1. Bi2O2Se (space group I4/mmm), -0.8% isotropic strain within the (110) plane: DFT (PBEsol) volume 18.1 Å³ per atom; vs measured: unstrained Bi2O2Se (I4/mmm): volume = 18.49 Å³/atom (diffraction)